Simulation summary

According to GLLB-SC, the (100) surface plane of Cd1 S3 Zn2 [I-4m2] (5.9 Å film) has a calculated band gap of 3.6 eV. According to PBE0@PBE, a sheet of WSSe [R3m] (2 layers) has a calculated band gap of 2.2 eV. Experiment gives WSSe (R3m) an optical gap of 1.84 eV (film, 1 layer, photoluminescence band centre). According to HSE06@PBE, the (100) surface plane of Cd1 F4 Mg1 [Cmmm] (13.9 Å film) has a calculated band gap of 5.2 eV. At the mBJ level, C1 Si11 [C2] shows a calculated band gap of 1.0 eV. According to PBE+D3(BJ), SbBr3 [C2/m] has a calculated band gap of 2.2 eV. At the GLLB-SC level, a sheet of 4H-GaSe (2 layers) shows a calculated band gap of 2.5 eV. Experimentally, GaSe (P63mc) has a band gap of 3.5 eV (film, 1 layer, 77 K, scanning tunnelling spectroscopy). According to DFT (PBEsol), the (110) surface plane of L21 NbFe2Al (6.3 Å film) (remark: doubtful) has a calculated band gap of 0.0 eV. At the DFT (r2SCAN) level, the (100) surface plane of Be1 Ge1 P4 Sn1 Zn1 [I-4] (8.1 Å film) shows a calculated band gap of 0.9 eV. At the DFT (PBE) level, Li4 O3 S1 [P3m1] shows a calculated band gap of 0.0 eV. At the HSE06@PBE level, the (11-20) surface of Ca3SSe2 [P-6m2] (8.2 Å film) shows a calculated band gap of 3.3 eV. At the DFT (r2SCAN) level, Ge1 Mg1 O4 Zn1 [C2/m] shows a calculated band gap of 2.9 eV. At the PBE+D3(BJ) level, the (100) surface plane of rutile GeO2 [P42/mnm] (8.9 Å film) shows a calculated band gap of 2.3 eV. In the lab, bulk GeO2 (rutile, P42/mnm) shows a band gap of 4.68 eV (10 K, optical absorption). According to DFT (r2SCAN), the (10-10) surface plane of In1 La1 Pt1 [P-62m] (6.6 Å film) has a calculated band gap of 0.0 eV. Measurements on bulk In1 La1 Pt1 (P-62m) find a band gap of 0 eV (a metal, no gap). According to HSE06@PBE, the (100) surface plane of Al1 Ca1 La1 O4 [I4mm] (7.4 Å film) has a calculated band gap of 4.5 eV. At the r²SCAN+D3(BJ) level, Se1 Te1 Zn2 [P3m1] shows a calculated band gap of 1.0 eV. Experimentally, ZnSe0.5Te0.5 (alloy, F-43m) has a band gap of 2.3 eV. According to HSE06@PBE, the (100) surface plane of stishovite (SiO2) [P42/mnm] (6.4 Å film) has a calculated band gap of 6.5 eV. As measured, bulk SiO2 (P42/mnm) has an optical gap of 8.75 eV (single crystal, 290 K, optical absorption threshold).